DFT results

Q: What does r2SCAN give for a neutral Mo vacancy in Ta2MoN3 (P-6m2) (24-atom cell)?
A: The electronic density of states near the Fermi level (within about 0.4 eV) is 0.296 states/eV per atom.

Task: estimate the MS0 result for Hf₃S₂SeTe₃ (Cm).
Answer: electronic density of states near the Fermi level (within about 0.4 eV) 0.155 states/eV per atom

Q: What does r2SCAN give for PdNb₂Si₂ (P4/mbm)?
A: The a-axis lattice constant is 6.415 Å, the cell length c is 3.679 Å, the mass density is 7.643 g cm⁻³, the average nearest-neighbor distance ⟨dNN⟩ is 2.470 Å and the shortest interatomic contact is 2.340 Å.

Q: What does HSE06 give for the (110) facet of Pt₂Ta (I4/mmm) (thickness t = 11.9 Å)?
A: The workfunction is 4.99 eV.

Task: estimate the r²SCAN+D3(BJ) result for the (11-20) surface of Mg3TiRh4 (R-3m) (4.3 Å film).
Answer: electronic density of states near the Fermi level (within about 0.2 eV) 0.690 states/eV per atom

Q: What does vdW-DF2 give for Cu₃PtY₄ (Pmm2)?
A: The electronic density of states near the Fermi level (within about 0.4 eV) is 0.836 states/eV per atom.

Q: What does LDA give for a neutral As vacancy (site 1 of 4) in In4Al3As4Sb3 (R3m) (42-atom cell, from the pure elements) (remark: doubtful: it includes the strain energy of another functional's geometry)?
A: The E_form is 2.23 eV.

Task: estimate the PBEsol result for LaSO (Cmce).
Answer: average volume per atom 18.8 Å³ per atom
In experiments on it, the volume is 19.43 Å³/atom (diffraction).

Task: estimate the PBEsol result for AgPdSc₂ (P4/mmm).
Answer: Debye temperature from elastic wave velocities 274.6 K

Task: estimate the rMS-RPBEl result for the (100) facet of SnNbZr (I4/mmm) (thickness t = 8.0 Å) (remark: doubtful: it includes the strain energy of another functional's geometry).
Answer: surface energy σ 2.00 J m-2

Q: What does PBEsol give for the point defect V_W× in double perovskite WCoCa₂O₆ (calculated in a cell of 40 atoms)?
A: The net spin magnetic moment per cell is 10 Bohr magnetons and the maximum local spin moment is 1.890 Bohr magnetons.

Q: What does r2SCAN give for the (112̄0) facet of Cd₃Mg₂S₃Te₂ (R3m) (thickness t = 4.3 Å)?
A: The ionisation energy is 6.16 eV.

Q: What does HSE06 give for the point defect Pd_Ni in Al₁₀NiMo (R3̄) (site fraction 1/4)?
A: The electronic density of states near the Fermi level (within about 0.4 eV) is 0.388 states/eV per atom.

Q: What does PBEsol give for Fe₄NbHf₅ (P4/mmm)?
A: The average volume per atom is 15.8 Å³ per atom.

Task: estimate the LDA result for Sn₂Cd₂Rb₃CsTe₈ (P222).
Answer: hole effective mass (harmonic mean over directions) 0.542 mₑ

Q: What does HSEsol give for Au₃V (Pm3̄m)?
A: The net magnetization is 0.82 Bohr magnetons per atom.